| crystal | space group | case | theory | V/N [A^3/atom] | measured |
|---|---|---|---|---|---|
| VNbTa4N6 | P-6, hexagonal | - | PBEsol | 10.9 | - |
| RhTa | P2_1/m, monoclinic | - | r²SCAN | 15.8 | - |
| Mg2Ba3As4 | C2/m, monoclinic | at p = 3 GPa | SOGGA | 26.7 | - |
| ZnTiF6 | Fm-3m | - | r2SCAN+D3(BJ) | 14.5 | - |
| Ta2Ge | I4/mcm, tetragonal | - | vdW-DF-C09 | 16.7 | - |
| Zn3Cu2Ta | P4/mmm, tetragonal | - | r²SCAN | 13.5 | - |
| Al2TeSe4 | I4/m, tetragonal | uniaxial [110] strain of -2% | r²SCAN | 26.5 | - |
| Sr5SSe4 | I4/mmm | - | PBEsol | 29.1 | - |
| Al2Ni3PdTi2 | P-4m2, tetragonal | - | LDA | 12.7 | - |
| IrCoHf2Zr2Si4 | C222, orthorhombic | - | PBEsol | 16.5 | - |
| PdCu4Sb | F-43m | at 8 GPa | MACE-MPA-0 (machine-learned potential) | 13.4 | - |
| SnPbSe2 | P4/nmm, tetragonal | - | HSEsol | 27.4 | - |
| ZnO | - | under biaxial strain of +1.2% in the (10-10) plane | r2SCAN+D4 | 11.9 | unstrained ZnO (P63mc): volume = 11.90 Å³/atom (298 K, diffraction) |
| ZrTa5 | Cmmm, orthorhombic | - | r²SCAN | 18.8 | - |
| AgCaSi3 | I4mm, tetragonal | - | r2SCAN+SOC | 18.7 | - |
| SnGaAgO4 | I-4, tetragonal | - | vdW-DF3-opt1 | 16.0 | - |